At the r²SCAN level, ordered Mg0.5Zn0.5S (space group P3m1) (+3% uniaxial strain along [1-100], other dimensions held) shows an energy relative to the unstrained cell of 6.035 meV/atom and a uniaxial stress, positive in tension of 3.001 GPa.
At the r²SCAN level, 4H-ZnS (at 2.5 GPa) shows a mean lattice thermal conductivity at 300 K of 32.44 W/(m K), a lattice thermal conductivity across the c axis at 300 K of 33.25 W/(m K), a lattice thermal conductivity along the c axis at 300 K of 30.82 W/(m K) and a mean lattice thermal conductivity at 300 K with a single isotope of each element of 37.03 W/(m K). In experiments on ZnS (phase not stated) at ambient pressure, the thermal conductivity is 27 W/(m K) (300 K, pulse method) and the thermal conductivity is 27 W/(m K) (polycrystal, CVD, multispectral grade). In experiments on ZnS (wurtzite, P63mc) at ambient pressure, the thermal conductivity is 27 W/(m K) (in the basal plane).
According to r2SCAN+D3(BJ), Hf2GeS4Se2 (space group Cm) (-1% uniaxial strain along [010]) has a lattice constant a of 6.408 Å, a lattice constant b of 10.71 Å, a lattice constant c of 6.077 Å, a density of 5.699 g/cm³, a mean distance to the nearest neighbour of 2.404 Å and a shortest distance from S to its first shell of neighbours of 2.271 Å.
According to GFN1-xTB (tight binding), Al4PAs3 (space group P-4m2) (remark: without LO-TO splitting) has a highest zone-center phonon frequency of 408 cm-1.
According to r²SCAN, LuLaLi2Te4 (space group P2/m) has a lowest optical phonon at the zone centre (negative if imaginary) of 43.72 cm⁻¹, a mean electronic relative permittivity of 7.305 and a long-wavelength refractive index (mean over directions) of 2.703.
At the r2SCAN+D3(BJ) level, 3R-WS2 (+2.4% uniaxial strain along [1-100]) shows a volume of 18.2 Å³/atom. Experiment gives unstrained WS2 (R3m) a volume of 17.74 Å³/atom (diffraction).
At the PET-OMat-S (machine-learned potential) level, NbZrB4 (space group Pmma) (2 + 2 superlattice) shows a shear modulus (Hill average) of 206.7 GPa, a Young's modulus (Hill average) of 484.3 GPa, a Poisson's ratio (Hill average) of 0.172, a longitudinal speed of sound in a polycrystal of 9.017 km/s, a transverse speed of sound in a polycrystal of 5.677 km/s and an elastic Debye temperature of 869.0 K.
According to r²SCAN, SnSrO3 (space group Cmcm) (+1.6% uniaxial strain along [100]) (remark: without LO-TO splitting) has a highest zone-center phonon frequency of 677 cm-1.
According to r²SCAN, AuMgF4 (space group P2_1/c) has a density of 6.645 g/cm³, a mean distance to the nearest neighbour of 2.029 Å, a lattice constant a of 5.533 Å, a lattice constant b of 4.968 Å, a lattice constant c of 5.534 Å and a β of the conventional cell of 102.4 °.
At the r²SCAN level, PdSrO3 (space group P6_3mc) shows a formation energy of -1.60 eV/atom.
According to HISS, SnNiRhCd (space group F-43m) has a volume of 15.5 Å³/atom.
According to PET-OMat-S (machine-learned potential), TaNb3AsP3 (space group Cm) has a formation energy of -0.88 eV/atom.
According to GGA-PBEsol, InMoTaC (space group P-6m2) (remark: without LO-TO splitting) has a highest zone-center phonon frequency of 679 cm-1.
At the MACE-MPA-0 (machine-learned potential) level, Y4AsBiSb2 (space group Cmmm) (remark: without LO-TO splitting) shows a highest zone-center phonon frequency of 176 cm-1.
According to Stillinger-Weber (force field), Zn7S4Te3 (space group R3m) has a lowest optical phonon at the zone centre (negative if imaginary) of 31.59 cm⁻¹.
At the WC level, ZnLiLa2Si2 (space group P-6m2) shows a density of states within about 0.2 eV of the Fermi level of 0.641 states/eV per atom.
According to r²SCAN, ScNiMg (space group P-62m) has a density of 4.045 g/cm³, a mean distance to the nearest neighbour of 2.667 Å, a lattice constant a of 7.002 Å, a lattice constant c of 3.711 Å and a mean distance from the Mg site to its 12 nearest neighbours of 2.920 Å.
According to LDA, YAl3 (space group R-3m) has a volume of 18.3 Å³/atom.
According to rev-vdW-DF2, Na2InSbI3Br3 (space group P1) has a hole mass (harmonic mean over directions) of 0.422 m_e.
According to PBE0, PtCaAs2O8 (space group C2/m) (+1% biaxial strain in the (001) plane) has a computed band gap of 4.03 eV.
At the GGA-PBEsol level, SnCaBaSb2 (space group Cmc2_1) shows a volume of 34.2 Å³/atom.
According to MS1, LaCuS2 (space group P-421m) has a volume of 23.3 Å³/atom. In the lab, LaCuS2 (P21/c) shows a volume of 20.86 Å³/atom (diffraction).
At the r²SCAN level, TiLiNO (space group Pmmn) (remark: doubtful) shows a mean electron effective mass of 0.92 m_e.
According to PET-OMAD-S (machine-learned potential), rock-salt BaO (space group Fm-3m) has a shear modulus (Hill average) of 38.11 GPa, a Young's modulus (Hill average) of 97.32 GPa, an energy relative to the P63/mmc structure of -3.28 meV/atom, a Poisson's ratio (Hill average) of 0.277, a longitudinal speed of sound in a polycrystal of 4.503 km/s and a transverse speed of sound in a polycrystal of 2.502 km/s. As measured, it has a shear modulus of 36.7 GPa, a Poisson's ratio of 0.287 (rock salt, 296 K, adiabatic, Hill average of single-crystal constants, ultrasonic pulse), a longitudinal speed of sound of 4.528 km/s (rock salt, 296 K, adiabatic, Hill average of single-crystal constants, ultrasonic pulse) and a transverse speed of sound of 2.476 km/s (rock salt, 296 K, adiabatic, Hill average of single-crystal constants, ultrasonic pulse).
At the r²SCAN level, Pt3RhHf2 (space group P4mm) (on the lattice of Hf2RhAu3) shows a density of states within about 0.2 eV of the Fermi level of 0.846 states/eV per atom.
According to r²SCAN, PtHfBa2O6 (space group Fm-3m) has a density of 9.007 g/cm³, a mean distance to the nearest neighbour of 2.204 Å, a lattice constant a of 8.187 Å and a mean distance from Ba to its 5 nearest neighbours of 2.895 Å.
According to r2SCAN+rVV10, ScLaSe2 (space group P4/mmm) (on the lattice of YScSe2) has a computed band gap of 0.00 eV.
At the optB88-vdW level, Cu4Zn2Si2Se5S3 (space group P1) (remark: doubtful: it includes the strain energy of another functional's geometry) shows a formation energy of -0.50 eV/atom.
According to PET-OMAD-S (machine-learned potential), Sr2LuWO6 (space group C2/m) has a lowest optical phonon at the zone centre (negative if imaginary) of 81.07 cm⁻¹.
According to LDA, Ta6MoRh (space group Cmmm) has a volume of 16.3 Å³/atom.
According to GGA-PBEsol, TiV2Sb (space group Ama2) has a computed band gap of 0.00 eV.
At the PET-MAD-S 1.6 (machine-learned potential) level, fcc Au (+1.5% uniaxial strain along [001]) shows a volume of 17.9 Å³/atom. As measured, unstrained Au (Fm-3m) has a volume of 16.96 Å³/atom (diffraction).